crystal, space group, case, expt., theory, remark, result
orthorhombic GaAlN2, Pmc21, -, -, PET-MAD-S 1.6 (machine-learned potential), -, atomic volume 11 A^3/atom
CuAu-ordered Ga2SbAs, P-4m2, -, -, DFT-LDA, -, highest zone-center phonon frequency of the computed cell 248.9 1/cm; mixing energy relative to GaSb and GaAs in the F-43m structure 31.29 meV atom⁻¹
tetragonal copper(I) tetraiodomercurate(II), -, "(101) facet, 16.7 Å slab", -, HSE06 hybrid DFT, -, VBM depth below vacuum 6.2 eV
CuPt-ordered GaAlAs2, -, "(11-20) facet, 6.1 Å slab", -, DFT (PBE), -, VBM depth below vacuum 5.2 eV
rhombohedral Zn2STe, R3m, "(11-20) facet, 4.0 Å slab", bulk ZnS0.5Te0.5 (alloy): band gap = 2.36 eV, HSE06@PBE, -, computed electronic band gap 3.6 eV
briartite (Cu2FeGeS4), -, -, "ordered moment = 3.5 μB (for Fe, 4.2 K, powder neutron diffraction)", DFT-LDA, not the ground state, "near-Fermi-level density of states (DOS, window half-width ≈ 0.4 eV) 0.395 states/eV per atom; spin polarization near EF -54.43 %; highest spin moment of any atom 2.982 μ_B"
HfTiC2, Pmmn, -, -, DFT (PBEsol), -, computed electronic band gap 0.0 eV
calcium carbide-II, C2/c, "(010) facet, 4.1 Å slab", -, PBE0@PBE, -, computed minimum vertical band gap 5.778 eV
orthorhombic PtPdSi2, Pmc21, "(010) facet, 6.1 Å slab", -, DFT (PBEsol), doubtful: it includes the strain energy of another functional's geometry, surface energy per unit area 2.3 J m⁻²
scheelite-type silver perrhenate, -, "(001) facet, 5.8 Å slab", -, r2SCAN meta-GGA, -, VBM depth below vacuum 7.3 eV
trigonal Hg2STe, P3m1, "(11-20) facet, 6.6 Å slab", -, DFT (PBE), -, computed minimum vertical band gap 1.196 eV
rhombohedral GaAl4As3Sb2, R3m, "(11-20) facet, 6.2 Å slab", -, DFT (PBEsol), -, avg. NN distance rNN 2.513 Å; slab thickness between the outermost nuclei 4.984 Å; minimum interatomic distance 2.431 Å
monoclinic MgHfRe2Fe2, Pm, "neutral vacancy on the Re sublattice (site 3 of 4), simulation box of 36 atoms", -, DFT (PBEsol), -, average outward breathing displacement of the defect's nearest neighbours -0.005 Å; maximum displacement of a host atom from its unrelaxed position 0.114 Å
monoclinic WMoSeTe3, P21/m, -, -, rev-vdW-DF2, -, hole effective mass (harmonic mean over directions) 1.723 mₑ
zinc-blende ZnS, F-43m, "(110) surface, 5.8 Å film", "bulk ZnS (sphalerite, F-43m): band gap = 3.6 eV", DFT-LDA, -, computed minimum vertical band gap 2.251 eV
monoclinic Y2Sc3N5, C2/m, "(100) facet, 14.3 Å slab", -, DFT-LDA, -, electron affinity (EA) 2.9 eV